Ga₂NP (P3m1, no. 156) by GGA-PBEsol → atomic volume 15.5 Å3/atom
Al2SbBi (R3m) by GGA-PBEsol → harmonic mean of the directional hole effective masses 0.075 m_e
Al₃InN₄ (P3m1, no. 156) by HSE06@PBE → computed VBM–CBM gap 2.33 eV
GaN₅Sc₂Y₂ (C2/m, no. 12) by GGA-PBE → atomic volume 12.7 Å3/atom
CdO₃Zr (R3c, no. 161) by vdW-DF2 (remark: without LO-TO splitting) → ω_max(Γ) 697 1/cm
Al₃As₃Ga₂Sb₂ (R3m, no. 160) by MACE-MPA-0 (machine-learned potential) → lowest zone-center optical phonon frequency (negative if imaginary) 39.03 1/cm
BaMnS₃ (P6₃/mmc, no. 194), ferromagnetic by r²SCAN → largest atomic spin magnetic moment 3.194 μB
Ag₂Al₅Ni (Pmm2, no. 25) by r²SCAN → electronic density of states near the Fermi level (within about 0.2 eV) 0.331 states/eV per atom
Ba₃O₉Ti₂Zr (Pmm2, no. 25), under 2.5 GPa pressure by r²SCAN → conduction-band effective mass 0.83 m_e
Zn3InAlO6 (R3m), -3% biaxial strain in the (0001) plane, other dimensions held by GGA-PBEsol → conduction-band effective mass 0.25 m_e
CoNi₂Pt₃ (C2/m, no. 12), (001) plane strained biaxially by +1.5% by GGA-PBEsol → longest Pt–neighbour distance in the first coordination sphere 2.714 Å, out-of-plane strain ε_⊥ for the (001) orientation -1.368 %
Eu2AgCuAs2 (P-6m2) by SCAN → magnetization M 2.33 μ_B/atom
Hf₄Si₅W (R-3m, no. 166) by GGA-PBEsol → atomic volume 17.9 Å3/atom
In₂S₆Zn₃ (P3m1, no. 156), uniaxial [1-100] strain of +2.25% by r²SCAN+D3(BJ) → E_strain 2.771 meV per atom, σ (uniaxial, tension positive) 1.853 GPa
HfMnO₃ (R3c, no. 161), (0001) plane strained biaxially by +1.5% by GGA-PBE → lattice parameter along the a axis 5.464 Å, unit-cell edge length c 14.25 Å, crystallographic density D_x 7.607 g/cc, average nearest-neighbor distance 2.077 Å, shortest center-to-vertex distance in the Hf coordination polyhedron 2.066 Å, longest Hf–neighbour distance in the first coordination sphere 2.154 Å
Bi₂SbScTe₆ (R3m, no. 160), (0001) plane strained biaxially by +2.4% by PBE+D3(BJ) → atomic volume 32.6 Å3/atom
rock-salt GeSe (Fm-3m), at 2 GPa by MACE-MPA-0 (machine-learned potential) → atomic volume 22.0 Å3/atom; vs lab value: GeSe (Pnma) at ambient pressure: volume = 22.91 Å³/atom (diffraction)
rhombohedral AlLaO₃ (R-3c, no. 167) by GGA-PBEsol → lattice parameter along the a axis 5.353 Å, unit-cell edge length c 13.05 Å, crystallographic density D_x 6.580 g/cc, average nearest-neighbor distance 2.016 Å, shortest center-to-vertex distance in the Al coordination polyhedron 1.899 Å, longest Al–neighbour distance in the first coordination sphere 1.899 Å; vs lab value: a = 3.79 Å (rhombohedrally distorted perovskite, pseudo-cubic cell), density = 6.51 g/cm³ (pseudocubic perovskite, single crystal, 298 K)
BaIP (Cc, no. 9), (010) plane strained biaxially by +2.4% by PW91 → E_strain 5.674 meV per atom, mean in-plane stress σ_∥ (positive = tensile) 1.007 GPa
Sc2Ga2SbN5 (I-4m2), on the lattice of Sc2Ga2AlN5 by GGA-PBEsol → Fermi-level density of states 0.392 states/eV per atom
LuO₃Sc (R3m, no. 160), uniaxial [0001] strain of -1.5% by GGA-PBEsol → computed VBM–CBM gap 3.02 eV
Pt3Zn3Sn2 (Pmm2) by GGA-PBE → ΔH_f -0.29 eV per atom
Be (P42/mnm) by AM05 (remark: doubtful: it includes the strain energy of another functional's geometry) → ΔE vs. HCP 54.36 meV per atom
Ag₃In₄ (I4/mmm, no. 139) by PET-OMat-S (machine-learned potential) → ΔH_f 0.01 eV per atom